Formula, Space group, Case, observed, Theory, Result
orthorhombic Al2PSb, Pmc21, under biaxial strain of -1% in the (001) plane, -, PET-OMat-S+D3(BJ) (machine-learned potential), "isotropic average of the lattice thermal conductivity tensor at 300 K 23.29 W m⁻¹ K⁻¹; isotopically pure lattice thermal conductivity κ_pure at 300 K, averaged over x, y and z 23.59 W m⁻¹ K⁻¹"
rhombohedral InGa7As8, R3m, -, -, PET-OMat-S+D3(BJ) (machine-learned potential), "isotropic average of the lattice thermal conductivity tensor at 300 K 15.05 W m⁻¹ K⁻¹; in-plane (⊥ c) lattice thermal conductivity at 300 K 17.17 W m⁻¹ K⁻¹; lattice contribution to the c-axis thermal conductivity at 300 K 10.81 W m⁻¹ K⁻¹; isotopically pure lattice thermal conductivity κ_pure at 300 K, averaged over x, y and z 15.21 W m⁻¹ K⁻¹"
cubic SrF2, Fm-3m, shear strain of +4.5% between the [001] and [110] directions, unstrained SrF2 (Fm-3m): thermal conductivity 8 W/(m K) (295 K), PET-MAD-S 1.6 (machine-learned potential), "isotropic average of the lattice thermal conductivity tensor at 300 K 7.810 W m⁻¹ K⁻¹; isotopically pure lattice thermal conductivity κ_pure at 300 K, averaged over x, y and z 7.821 W m⁻¹ K⁻¹"
Ge, -, P = 1 GPa, "Ge (diamond, Fd-3m) at ambient pressure: thermal conductivity 0.6 W/(cm K) (300 K)", PBEsol, "isotropic average of the lattice thermal conductivity tensor at 300 K 53.23 W m⁻¹ K⁻¹; isotopically pure lattice thermal conductivity κ_pure at 300 K, averaged over x, y and z 59.27 W m⁻¹ K⁻¹"